Calculations on Ruddlesden-Popper SrLa2Al2O7 (space group No. 139) with HSE06 hybrid DFT yield a calculated VBM–CBM gap of 4.48 eV.
Calculations on strontium yttrium scandium telluride (SrYScTe4) (space group No. 10) with HSE06 hybrid DFT yield a calculated VBM–CBM gap of 1.08 eV.
With HSE06 hybrid DFT, we obtain for Mg5SeS4 (space group No. 139) a calculated VBM–CBM gap of 3.51 eV.
Calculations on alpha-quartz SiO2 (space group No. 154) with HSE06 hybrid DFT yield a calculated VBM–CBM gap of 7.78 eV. When it is measured, the band gap is 9.0 eV (quartz, approximate).
Calculations on ilmenite-type MgSnO3 with HSE06 hybrid DFT yield a calculated VBM–CBM gap of 4.59 eV. In experiments on MgSnO3 (phase not stated), the optical gap is 3.38 eV (film, direct allowed, spray-deposited from 1:1 Mg:Sn solution, annealed at 500 C, Tauc plot).
Calculations on orthorhombic SrCuO2 with r²SCAN+U yield a calculated VBM–CBM gap of 1.81 eV. Measurements on it find a band gap of 1.42 eV (single crystal, 300 K, polarized absorption).
Calculations on CaNiGe2O6 (space group No. 15) with r²SCAN+U yield a calculated VBM–CBM gap of 3.31 eV.
With an optimally tuned hybrid, we obtain for MgAl10O16 (space group R3m) a calculated VBM–CBM gap of 8.44 eV.
With r2SCAN meta-GGA, we obtain for Ti3CBi (space group Cmcm) a calculated VBM–CBM gap of 0.00 eV.
Calculations on MnC6O2N6H8 (space group No. 12) with r²SCAN+rVV10 yield a calculated VBM–CBM gap of 3.14 eV.
Calculations on barium gallium selenide (BaGa4Se7) (space group No. 7) with HSE06 hybrid DFT yield a calculated VBM–CBM gap of 2.56 eV. When it is measured, the band gap is 2.64 eV.
Calculations on Zn2Sn2SbP3 (space group No. 5) with HSE06 hybrid DFT yield a calculated VBM–CBM gap of 1.06 eV.
Calculations on CdZnTeS (space group No. 160) with HSE06 hybrid DFT yield a calculated VBM–CBM gap of 1.54 eV.
With HSE06 hybrid DFT, we obtain for bismuth iron gallium oxide (Bi2FeGaO6) (space group No. 146) a calculated VBM–CBM gap of 3.53 eV.
With HSE06 hybrid DFT, we obtain for TeF4 (space group No. 19) a calculated VBM–CBM gap of 5.88 eV.
With HSE06 hybrid DFT, we obtain for Li2Ba2Tl intermetallic (space group No. 15) a calculated VBM–CBM gap of 0.00 eV.